## SnGeO4 in Pnc2
PET-MAD-S 1.6 (machine-learned potential) results
isotropic average of the lattice thermal conductivity tensor at 300 K: 12.39 W/m·K
average lattice thermal conductivity of the isotopically pure crystal at 300 K: 12.66 W/m·K

## Ga₂AlSb₃ in I-4m2, tetragonal, uniaxial [100] strain of +1.2%
PET-OMat-S (machine-learned potential) results
isotropic average of the lattice thermal conductivity tensor at 300 K: 26.34 W/m·K
lattice thermal conductivity perpendicular to the c axis at 300 K: 28.34 W/m·K
average lattice thermal conductivity of the isotopically pure crystal at 300 K: 26.75 W/m·K

## YNiSb in F-43m, cubic, -3.6% isotropic strain within the (001) plane
PET-MAD-S 1.6+D3(BJ) (machine-learned potential) results
isotropic average of the lattice thermal conductivity tensor at 300 K: 11.11 W/m·K
lattice thermal conductivity perpendicular to the c axis at 300 K: 11.94 W/m·K
c-axis lattice thermal conductivity at 300 K: 9.437 W/m·K
average lattice thermal conductivity of the isotopically pure crystal at 300 K: 11.39 W/m·K
measured: unstrained YNiSb (F-43m): thermal conductivity 2.3 W/(m K) (300 K, lattice part)

## SnGe7 in P3m1
PET-MAD-S 1.6 (machine-learned potential) results
isotropic average of the lattice thermal conductivity tensor at 300 K: 23.67 W/m·K
lattice thermal conductivity perpendicular to the c axis at 300 K: 26.38 W/m·K
c-axis lattice thermal conductivity at 300 K: 18.27 W/m·K
average lattice thermal conductivity of the isotopically pure crystal at 300 K: 25.82 W/m·K
measured: Ge0.875Sn0.125 (alloy, Fd-3m): thermal conductivity 5.2 W/(m K) (film, 700 nm, 295 K, Raman thermometry)

## MgZn4O5 in I4/mmm, -0.75% biaxial strain in the (100) plane
DFT (r2SCAN) results
isotropic average of the lattice thermal conductivity tensor at 300 K: 11.34 W/m·K
lattice thermal conductivity perpendicular to the c axis at 300 K: 12.04 W/m·K
average lattice thermal conductivity of the isotopically pure crystal at 300 K: 11.48 W/m·K

## Zr₂SiGeO₈ in I-4m2, tetragonal
DFT-PBEsol results
isotropic average of the lattice thermal conductivity tensor at 300 K: 12.74 W/m·K
lattice thermal conductivity perpendicular to the c axis at 300 K: 12.61 W/m·K
c-axis lattice thermal conductivity at 300 K: 12.99 W/m·K
average lattice thermal conductivity of the isotopically pure crystal at 300 K: 12.92 W/m·K

## zincblende CdSe, -1% isotropic strain within the (110) plane
PET-MAD-S 1.6 (machine-learned potential) results
isotropic average of the lattice thermal conductivity tensor at 300 K: 9.174 W/m·K
average lattice thermal conductivity of the isotopically pure crystal at 300 K: 9.522 W/m·K
measured: unstrained CdSe (P63mc): thermal conductivity 0.063 W/(cm K) (300 K)

## Sr2CaMg6N6 in P-31m
DFT (r2SCAN) results
isotropic average of the lattice thermal conductivity tensor at 300 K: 8.287 W/m·K
lattice thermal conductivity perpendicular to the c axis at 300 K: 8.990 W/m·K
c-axis lattice thermal conductivity at 300 K: 6.881 W/m·K
average lattice thermal conductivity of the isotopically pure crystal at 300 K: 8.400 W/m·K

## chalcopyrite CuInSe₂
PET-OMAD-S (machine-learned potential) results
isotropic average of the lattice thermal conductivity tensor at 300 K: 5.642 W/m·K
lattice thermal conductivity perpendicular to the c axis at 300 K: 5.576 W/m·K
c-axis lattice thermal conductivity at 300 K: 5.775 W/m·K
average lattice thermal conductivity of the isotopically pure crystal at 300 K: 5.678 W/m·K
measured: thermal conductivity 0.086 W/(cm K) (chalcopyrite), thermal conductivity 3.7 W/(m K) (298 K)

## cubic CdS in F-43m, cubic
DFT (r2SCAN) results
isotropic average of the lattice thermal conductivity tensor at 300 K: 15.42 W/m·K
average lattice thermal conductivity of the isotopically pure crystal at 300 K: 16.27 W/m·K
measured: CdS (P63mc): thermal conductivity 0.2 W/(cm K) (300 K)

## α-HfNCl
PET-OMAD-S+D3(BJ) (machine-learned potential) results
isotropic average of the lattice thermal conductivity tensor at 300 K: 11.81 W/m·K
average lattice thermal conductivity of the isotopically pure crystal at 300 K: 12.05 W/m·K

## Al₃PAsSb in C222, orthorhombic, uniaxial [010] strain of -2%
PET-OMat-S (machine-learned potential) results
isotropic average of the lattice thermal conductivity tensor at 300 K: 20.88 W/m·K
average lattice thermal conductivity of the isotopically pure crystal at 300 K: 21.15 W/m·K